First-principles data

[SevenNet-l3i5 (machine-learned potential)] CaNi₃Si₂ in P6/mmm: formation energy from the elements = -0.65 eV per atom
[PBEsol] CuGdO₃ in R3̄c: length of lattice vector a = 5.435 Å, lattice constant c = 12.52 Å, ρ = 8.358 g/cc, average nearest-neighbor distance ⟨dNN⟩ = 2.004 Å
[r2SCAN] La2Pt3ZnSn4 in P-4m2, +1.5% biaxial strain in the (001) plane: average DOS within approximately ±0.2 eV of the Fermi level = 0.394 states/eV per atom, mean biaxial stress (tension positive) = 1.422 GPa
[HSE06] O₈PSbSrZr in Cm: theoretical minimum direct energy gap = 4.888 eV
[PBEsol+DMFT] Mn3P4 in Immm: largest persistent d-electron local moment in the paramagnet = 3.489 Bohr magnetons, maximum equal-time d-shell moment = 3.647 Bohr magnetons
[PBEsol] CoTa in Pnma: formation energy from the elements = -0.26 eV per atom
[SCAN] fcc Ar (remark: doubtful): hole eff. mass (directional harmonic avg.) = 3.502 m₀
[PBEsol] CSi₇Sn₄ in Pm, +2% biaxial strain in (010), no Poisson relaxation: average DOS within approximately ±0.4 eV of the Fermi level = 0.166 states/eV per atom, energy difference ΔE with respect to the unstrained lattice = 9.090 meV per atom, mean biaxial stress (tension positive) = 3.231 GPa
[HSE06] Al8N2AsP3Sb2 in C2: theoretical minimum direct energy gap = 1.547 eV, 50th-percentile optical transition energy = 5.019 eV
[r2SCAN] Ni₃Pt₄W₂ in C2/m, uniaxial strain ε = +2.4% along [100]: length of lattice vector a = 8.818 Å, lattice constant b = 3.738 Å, lattice constant c = 7.996 Å, ρ = 17.70 g/cc, average nearest-neighbor distance ⟨dNN⟩ = 2.605 Å, shortest Pt–neighbor distance in the first coordination shell = 2.598 Å
[r2SCAN] fergusonite NbO₄Y: length of lattice vector a = 7.079 Å, lattice constant b = 10.98 Å, lattice constant c = 5.092 Å, ρ = 5.527 g/cc, average nearest-neighbor distance ⟨dNN⟩ = 1.953 Å, angle β between the conventional lattice vectors a and c = 131.7 ° [observed: a = 7.645, b = 10.999, c = 5.317 Å (structure refinement by Weitzel & Schröcke, on the paper's own axes), density = 5.57 g/cm³ (β-fergusonite, calculated from cell)]
[MACE-MPA-0 (machine-learned potential)] C₄Nb₂TaW in R3m, R3m-ordered, unlike-pair fraction 10%: configurational energy relative to the ordered R3m structure containing 20% unlike pairs = 8.222 meV per atom
[r2SCAN] FeGa₂Zr₂ in P4/mbm, in the FeTi₂Ga₂ lattice: magnetic moment per atom = 0.25 μB per atom
[evGW0@r²SCAN] C₁₄H₂₄Si₂ in C2/m: theoretical band gap = 7.74 eV
[v2-sregTM] AgCr4MnSe8 in F-43m, -1.6% biaxial strain in the (001) plane: magnetic moment per atom = 1.14 μB per atom
[PET-OMAD-S (machine-learned potential)] Cu5AuAg2In6Sn2 in Fmm2, -1.2% biaxial strain in the (010) plane: cell volume per atom = 18.5 Å3/atom
[LDA] greenockite (CdS), starting prototype: wurtzite: cell volume per atom = 23.7 Å3/atom [observed: volume = 25.12 Å³/atom (diffraction)]
[M06-2X] GeS₆Sn₂ in R3̄, at p = 4 GPa: theoretical band gap = 4.41 eV
[HSEsol] La₃Lu₂O₉Y in P3m1, under biaxial strain of -3% in the (101̄0) plane: theoretical band gap = 5.08 eV
[r2SCAN] Ni3Co in P63/mmc: magnetic moment per atom = 1.05 μB per atom [observed: Co0.25Ni0.75 (alloy, Fm-3m): saturation moment per atom = 0.89 μB]
[SevenNet-0 (machine-learned potential)] Fe₅Ge₂ in Ibam, under biaxial strain of +1% in the (001) plane: energy difference ΔE with respect to the unstrained lattice = 1.147 meV per atom, mean biaxial stress (tension positive) = 1.464 GPa
[r2SCAN] O₄Sn₂Ti in P4₂/mbc: length of lattice vector a = 8.539 Å, lattice constant c = 5.934 Å, ρ = 5.362 g/cc, average nearest-neighbor distance ⟨dNN⟩ = 2.014 Å, shortest O–neighbor distance in the first coordination shell = 1.975 Å, longest center-to-vertex distance in the O coordination polyhedron = 2.207 Å [observed: a = 8.492, c = 5.923 Å (X-ray diffraction)]
[r²SCAN+SOC] Ru2TaVO8 in Imm2: average DOS within approximately ±0.4 eV of the Fermi level = 0.424 states/eV per atom
[LDA] Bi₂Cs₂Pt in Cmcm (remark: doubtful: it includes the strain energy of another functional's geometry): formation energy from the elements = -0.38 eV per atom
[rigid-ion Morse (force field)] O₃SnSr in R3̄: elastic stiffness constant C44 = 48.23 GPa, Poisson's ratio from the Hill-averaged bulk and shear moduli = 0.300, longitudinal sound velocity vl (polycrystalline) = 5.604 km s⁻¹, speed of sound (shear waves, polycrystal) = 2.996 km s⁻¹, θD from the mean sound velocity = 405.3 K
[LDA] NbTiZn₄ in F4̄3m: average DOS within approximately ±0.2 eV of the Fermi level = 1.138 states/eV per atom
[r2SCAN] RbRhSe₂ in R3̄m: formation energy from the elements = -0.84 eV per atom
[r²SCAN+rVV10] Nb₂PdSe₆, isolated sheet, in the PdNb₂S₆ lattice: average DOS within approximately ±0.2 eV of the Fermi level = 0.196 states/eV per atom
[LDA (VWN)] HfSe₄W in P2/m: theoretical band gap = 0.00 eV
[r2SCAN] Ag₂CuIn₂Pt in P3m1: ρ = 11.21 g/cc, average nearest-neighbor distance ⟨dNN⟩ = 2.757 Å, length of lattice vector a = 4.610 Å, lattice constant c = 5.669 Å, mean bond length between the Pt site and its 14 nearest neighbours = 3.022 Å
[SevenNet-l3i5 (machine-learned potential)] F₆KRe in R3̄m: cell volume per atom = 16.7 Å3/atom
[HSE06] RbSe₂Yb in R3̄m, under biaxial strain of -1% in the (0001) plane (remark: 4f levels left out): theoretical minimum direct energy gap = 3.515 eV, energy difference ΔE with respect to the unstrained lattice = 1.619 meV per atom, mean biaxial stress (tension positive) = -0.899 GPa